Formula & Space group & Case & Method & Remark & Result & experiment \\
\hline
Cu$_2$Mg$_2$Sr & I4/mmm, #139 & - & HISS & - & V/N 23.0 Å³/atom & - \\
IrRh6In & P4/mmm & - & DFT (PBEsol) & - & shear modulus (VRH average) 134.7 GPa; E$_{Hill}$ 344.9 GPa; C11 415.8 GPa; C12 194.8 GPa; C13 188.8 GPa; C33 381.2 GPa & - \\
CrSb$_2$ (chromium diantimonide) & Pnn2, #34 & uniaxially strained by +2% along [100] & PET-OMat-S (machine-learned potential) & - & strain-induced change in total energy 2.185 meV per atom; σ$_{uniaxial}$ (tensile > 0) 1.484 GPa & - \\
Fr2PtF5 & P4/mmm & - & r2SCAN+rVV10 & doubtful: it includes the strain energy of another functional's geometry & formation enthalpy -2.30 eV per atom & - \\
AlB$_2$ (aluminum diboride) & P6/mmm, #191 & uniaxially strained by +3% along [11$\bar{2}$0] & r2SCAN meta-GGA & doubtful: the k-mesh, or the interpolation on it, may be too coarse & unit-cell parameter c 3.271 Å; shortest Al–neighbor distance in the first coordination shell 2.372 Å; average lateral strain -0.178 % & unstrained AlB2 (AlB2 type, P6/mmm): a = 3.01, c = 3.26 Å \\
Al$_2$FeLaO$_6$ & P4/mmm, #123 & - & SevenNet-l3i5 (machine-learned potential) & not the ground state & V/N 10.3 Å³/atom & - \\
Sc2PbZrO6 & R3 & - & DFT-LDA & doubtful: it includes the strain energy of another functional's geometry & formation enthalpy -3.30 eV per atom & - \\
Fe$_5$Pt$_2$Rh & I4/mmm, #139 & under biaxial strain of -1% in the (001) plane & DFT (PBEsol) & - & V/N 12.6 Å³/atom & - \\
LaN$_2$OTa & Fmmm, #69 & relaxed from Fmmm & mBJ & - & median optical transition energy 5.498 eV & - \\
C$_4$H$_{12}$I$_4$N$_2$ & P$\bar{1}$, #2 & at 8 GPa & r2SCAN meta-GGA & - & V/N 11.1 Å³/atom & C4H12I4N2 (P-1) at ambient pressure: volume = 14.74 Å³/atom (295 K, diffraction) \\
CaGa$_3$Li & I$\bar{4}$m2, #119 & uniaxially strained by -4.5% along [100] & DFT (PBEsol) & - & D(E) averaged from about 0.2 eV below to about 0.2 eV above E$_F$ 0.349 states/eV per atom; strain-induced change in total energy 8.052 meV per atom; σ$_{uniaxial}$ (tensile > 0) -2.808 GPa & - \\
CTi$_2$Zr & P6$_3$/mmc, #194 & - & PBEsol+DMFT & - & largest long-lived d-shell local moment in the paramagnetic state 0.092 Bohr magnetons; maximum short-time (τ = 0) d-shell moment 1.554 Bohr magnetons; mass enhancement m*/m 1.083 & - \\
Pt$_6$ScZn & P4/mmm, #123 & - & DFT (PBEsol) & - & V/N 15.0 Å³/atom & - \\
LaInGa & P63/mmc & - & WC & - & calculated band gap 0.00 eV & - \\
AgAu$_8$ & I4/mmm, #139 & - & DFT (PBEsol) & - & D$_{calc}$ 18.34 g/cc; mean nearest-neighbour distance 2.873 Å; lattice constant a 8.642 Å; unit-cell parameter c 4.082 Å; d$_{avg}$ (Au site to first-shell neighbours) 3.031 Å & - \\
K4BeAsP & R3m & - & DFT (PBEsol) & without LO-TO splitting & highest-frequency Γ mode without LO–TO splitting 824 cm-1 & - \\
Cl (chlorine) & I$\bar{4}$3m, #217 & - & PET-OMAD-S+D3(BJ) (machine-learned potential) & - & V/N 40.6 Å³/atom & Cl (Cmce): volume = 27.89 Å³/atom (55 K, diffraction) \\
Cd$_4$Hg$_2$S$_5$Se & P3m1, #156 & - & r2SCAN meta-GGA & - & formation enthalpy -0.60 eV per atom & - \\
CrHfIr$_6$ & P4/mmm, #123 & - & HSE06 hybrid DFT & - & net magnetic moment μ 0.19 μB/atom & - \\
TiCuAg & P6/mmm & - & PET-OMAD-S (machine-learned potential) & without LO-TO splitting & highest-frequency Γ mode without LO–TO splitting 274 cm-1 & - \\
K$_2$FeO$_4$ (potassium ferrate(VI)) & Cmcm, #63 & - & DFT (PBEsol) & - & calculated band gap 0.80 eV & - \\
Al$_3$SSe$_2$ & Immm, #71 & - & DFT (PBEsol) & - & V/N 18.8 Å³/atom & - \\
cubic zirconium dioxide & - & - & r2SCAN meta-GGA & doubtful: it includes the strain energy of another functional's geometry & total energy with respect to the Pca21 structure 42.81 meV per atom & - \\
In$_3$PSb$_2$ & Cm, #8 & - & r2SCAN meta-GGA & doubtful: it includes the strain energy of another functional's geometry & formation enthalpy -0.02 eV per atom & - \\